First-principles data

Fe2Si2O7 (C2/m) | r2SCAN+U | total magnetic moment per atom: 0.0 μB per atom
B5AsP4 (I-4), (301) face | r2SCAN+rVV10 (remark: may be polar) | γ_surf: 2.4 J/m2
KLiGdF5 (P21/c) | PBEsol ΔSCF, scaled to measurement | estimated energy of the first Ce³⁺ 4f–5d absorption band: 4.13 eV
gamma-InSe (R3m) | G0W0 from r2SCAN (with r2SCAN's spin-orbit coupling added) | calculated G0W0+SOC direct band gap: 1.41 eV | calculated direct QP gap minus fundamental QP gap (G_0W_0, SOC included): 0.00 eV
cubic perovskite KNbO3, (211) face | r2SCAN (remark: may be polar) | γ_surf: 2.1 J/m2
Rb6PbBr8 (R-3) | r2SCAN+rVV10 | density: 3.94 g/cm3 | energy above the lowest-energy combination of other phases: 22 meV atom⁻¹ | cohesive energy (E_coh): 3.12 eV/atom
Sr13Nd3Al8Ta8O48 (F-43m), double counting: following, kelvin: 600 | r2SCAN+DMFT at 600 K (remark: 4f levels left out) | smaller of the magnetic-ion shares of the valence and conduction band edge states in DMFT, taken as 0 when no gap exists or a wide band sets it: 0.00 %
SrIn2O4 (Fd-3m), ion: H, by: interstitial, directions: 3 | a search for hops corrected in HSE06 (with a learned potential, which alone relaxed some or all structures) (remark: here with no correction for the supercell's size) | energy barrier for interstitial hydrogen migration in three dimensions with the HSE06 hybrid functional: 0.55 eV